Simulation summary

Within DFT-r2SCAN, KMnTiO₄ (space group Pmc2₁, no. 26) is found to have a largest spin moment on one atom of 3.760 μB.

ordered CoGe₀.₂₅Si₀.₇₅ (space group R3, no. 146) (uniaxial [0001] strain of +1%) was studied in DFT-PBEsol, where its mean transverse strain equals -0.281 %.

Within DFT-r2SCAN, ordered Mg₀.₂₅Cd₀.₂₅Zn₀.₅S (space group P3m1, no. 156) (+1% (0001) biaxial strain) is found to have a volume of 22 Å³/atom.

In₂PdSn (space group P3m1, no. 156) was studied in DFT-PBE, where its volume equals 24 Å³/atom.

ZrMoC₂ (space group R3̄m, no. 166) (uniaxial [0001] strain of -2.4%) was studied in CHGNet 0.3.0 (machine-learned potential), where its energy relative to the unstrained cell equals 3.083 meV/atom and its uniaxial stress, positive in tension equals -3.587 GPa.

Fe₃Li₃Se₄ (space group Cm, no. 8) was studied in DFT-PBEsol, where its density of states within about 0.2 eV of the Fermi level equals 0.839 states/eV per atom, its spin polarisation near the Fermi level equals -15.97 % and its largest spin moment on one atom equals 2.680 μB.

Within PBE+D3, KLaSn₂O₆ (space group P4/mmm, no. 123) (uniaxial [001] strain of +1%) (remark: doubtful) is found to have a hole mass (harmonic mean over directions) of 2.698 m_e.

Within GLLB-SC, SiO2 (space group Ima2) (remark: doubtful) is found to have a hole mass (harmonic mean over directions) of 4.455 m_e.

Within MACE-MPA-0 (machine-learned potential), HfGe2SiO8 (space group Pm) is found to have a lowest optical phonon at the zone centre (negative if imaginary) of 120.2 cm⁻¹.

Within DFT-r2SCAN, Ge₂TiSiN₄ (space group I4̄, no. 82) is found to have a calculated band gap of 0.0 eV.

Within GLLB-SC, matlockite (PbFCl) (P = 4 GPa) is found to have a mean electron effective mass of 0.44 m_e.

MoCr₃O₈ (space group Cmmm, no. 65) was studied in DFT-PBE, where its net magnetic moment equals 0.7 μB/atom.

HfCl4 (space group P2/c) (+1% uniaxial strain along [001], other dimensions held) was studied in HSE06@PBE, where its calculated smallest direct gap equals 5.423 eV.

Experiment gives SrPd2 (Fd-3m) a volume of 19.77 Å³/atom (diffraction). Within r²SCAN+rVV10, cubic Laves phase SrPd2 (space group Fd-3m) is found to have a volume of 20 Å³/atom.

ordered In₀.₅Ga₀.₅S (space group P6₃mc, no. 186) (with the lattice vectors of InGaSe₂) was studied in PET-OMat-S+D3(BJ) (machine-learned potential) (remark: without LO-TO splitting), where its highest zone-center phonon frequency equals 286 cm-1.

Within PBE+U, Ba₃NiGaO₆ (space group R3̄c, no. 167) is found to have a net magnetic moment of 0.1 μB/atom.

Within DFT-PBEsol, GaAl₆As₇ (space group R3m, no. 160) is found to have a calculated band gap of 1.1 eV.

CSi₉ (space group I4̄, no. 82) was studied in GLLB-SC (remark: doubtful), where its mean electron effective mass equals 0.28 m_e.

CoAl (space group R3̄m, no. 166) ((112̄0)-layered antiferromagnetic order) was studied in DFT (LDA) (remark: doubtful: it includes the strain energy of another functional's geometry), where its energy relative to the ferromagnetic start equals -13.61 meV per Co atom.

GaBAs₂ (space group R3m, no. 160) (with the lattice vectors of GaBP₂) was studied in PET-OMAD-S (machine-learned potential), where its lowest optical phonon at the zone centre (negative if imaginary) equals 52.86 cm⁻¹.

WTiO₄ (space group P6̄m2, no. 187) was studied in vdW-DF2 (remark: doubtful: it includes the strain energy of another functional's geometry), where its formation energy equals -2.5 eV/atom.

Measurements on Cu3NbS4 (P-43m) find a volume of 20.80 Å³/atom (294 K, diffraction). Within MACE-MPA-0+D3(BJ) (machine-learned potential), sulvanite-type Cu₃NbS₄ is found to have a volume of 20 Å³/atom.

Within vdW-DF2, Pb₃SnRu₂O₉ (space group P4/mmm, no. 123) is found to have a density of states within about 0.4 eV of the Fermi level of 0.354 states/eV per atom, a spin polarisation near the Fermi level of -24.40 % and a largest spin moment on one atom of 1.176 μB.

Within DFT-PBEsol, ZnSiO3 (space group Ibam) (+1.5% biaxial strain in the (001) plane) is found to have a calculated band gap of 3.4 eV.

Mg₂TiSnO₆ (space group R3, no. 146) was studied in DFT-HSE06, where its calculated smallest direct gap equals 4.867 eV.

Si₄C₃Ge (space group Amm2, no. 38) was studied in DFT-PBEsol, where its volume equals 13 Å³/atom.

PbSnSTe (space group Pmmn) was studied in DFT-r2SCAN, where its lowest optical phonon at the zone centre (negative if imaginary) equals -59.70 cm⁻¹.

Measurements on unstrained SrZrO3 (cubic perovskite, Pm-3m) find a = 4.154 Å (high-temperature phase, stable above 1360 K). Measurements on unstrained SrZrO3 (cubic, Pm-3m) find a density of 5.48 g/cm³ (theoretical density). cubic SrZrO3 (space group Pm-3m) (+1% biaxial strain in the (111) plane) was studied in DFT-PBE, where its lattice constant a equals 4.182 Å, its density equals 5.152 g/cm³, its mean distance to the nearest neighbour equals 2.261 Å, its shortest distance from Sr to its first shell of neighbours equals 2.939 Å, its longest distance from Sr to its first shell of neighbours equals 2.975 Å and its strain normal to the (111) plane equals -0.790 %.

ordered TlCl₀.₅I₀.₅ (space group Amm2, no. 38) was studied in rev-vdW-DF2, where its longest distance from I to its first shell of neighbours equals 3.717 Å.

CoNiSe₂ (space group P3̄m1, no. 164) was studied in DFT-PBEsol, where its volume equals 14 Å³/atom.

Experiment gives GeO2 (rutile, P42/mnm) a band gap of 4.68 eV. Within DFT-PBEsol, ideal β-cristobalite GeO₂ (space group Fd3̄m, no. 227) is found to have a calculated band gap of 2.3 eV.

Within MACE-MPA-0 (machine-learned potential), Ga2AlP3 (space group I-4m2) (-0.5% uniaxial strain along [100]) is found to have an energy relative to the unstrained cell of 0.189 meV/atom and a uniaxial stress, positive in tension of -0.580 GPa.